Calculations on MgTiGe₃O₉ (P1̄, no. 2) with r2SCAN meta-GGA yield a volume of 10 Å³ per atom. With optB88-vdW, we obtain for LaBi₆SbS₁₂ (P2₁/m, no. 11) a volume of 25 Å³ per atom. Calculations on HgTe (P42/mnm) with r2SCAN+rVV10 yield a volume of 37 Å³ per atom. Experiment gives HgTe (F-43m) a volume of 33.70 Å³/atom (diffraction). With r2SCAN meta-GGA, we obtain for Lu₂Ti₂O₅Se₂ (Cmmm, no. 65) a volume of 17 Å³ per atom. With r2SCANh, we obtain for Hf₁₁MoN₁₆ (P4̄, no. 81) a volume of 11 Å³ per atom. Calculations on MgRhSn₂ (Cmcm, no. 63) with r2SCAN meta-GGA yield a volume of 20 Å³ per atom. With r2SCAN meta-GGA, we obtain for SrBe4O5 (Pnna) a volume of 9 Å³ per atom. Calculations on Mg₇Nb₁₈O₃₆ (Pm, no. 6) with GGA-PBEsol yield a volume of 12 Å³ per atom. Calculations on Ti4Hg2SiC2 (P63/mmc) with r2SCAN meta-GGA yield a volume of 15 Å³ per atom. With r2SCAN meta-GGA, we obtain for Ti2Mo3Al (P-3m1) a volume of 15 Å³ per atom. With r2SCAN+rVV10, we obtain for RbZr₄Cl₅ (P2/c, no. 13) a volume of 25 Å³ per atom. With r2SCAN+U, we obtain for NaCo₇F₁₆ (C2, no. 5) a volume of 12 Å³ per atom.